Calculated properties

crystal & symmetry & case & functional & remark & calculated minimum vertical band gap [eV] & experiment \\
\hline
Al1 As1 B1 N1 & R3m, no. 160 & - & DFT-HSE06 & - & 1.462 & - \\
B1 magnesium oxide & - & -1% biaxial strain in the (111) plane & HSE06@PBE & - & 6.659 & unstrained MgO (Fm-3m): band gap = 7.7 eV (approximate) \\
half-Heusler LuNiBi & F-43m & - & WC & doubtful: the gap is so narrow that the bands may be crossed or inverted & 0.332 & - \\
Al1 Ga1 N2 & P3m1, no. 156 & on the lattice of InAlN2 & HSEsol & - & 2.744 & - \\
LiI & P63mc & +4.5% shear strain between [11-20] and [0001] & DFT-PBEsol & - & 4.243 & LiI (P63mc): optical gap = 6.12 eV (film, exciton spectrum) \\
marshite (copper(I) iodide) & - & - & PBEsol0 & - & 2.748 & band gap = 3.06 eV (sphalerite, 298 K) \\
Al1 Ga2 In1 P4 & P-4m2, no. 115 & - & DFT-PBEsol & - & 1.343 & - \\
NaI & Fm-3m & at 1.5 GPa & DFT-PBEsol & - & 3.812 & NaI (Fm-3m) at ambient pressure: band gap = 5.9 eV (at an uncertain temperature) \\
rock-salt ZnO & Fm-3m & at 12 GPa & HSE06@PBE & - & 4.361 & ZnO (adamantine, P63mc) at ambient pressure: band gap = 3.3 eV (300 K) \\
boron nitride (BN) & Fmm2, no. 42 & - & HSE06@PBE & - & 5.948 & BN (hexagonal (h-BN), P63/mmc): smallest direct gap = 6.45 eV (film, doped, 300 K, photocurrent excitation spectroscopy) \\
cadmium diarsenide (CdAs$_2$) & I4$_1$22, no. 98 & at 1.5 GPa & r2SCAN+D4 & - & 1.189 & - \\
I1 K3 O1 & Pm-3m, no. 221 & at 4 GPa & DFT-HSE06 & - & 2.744 & - \\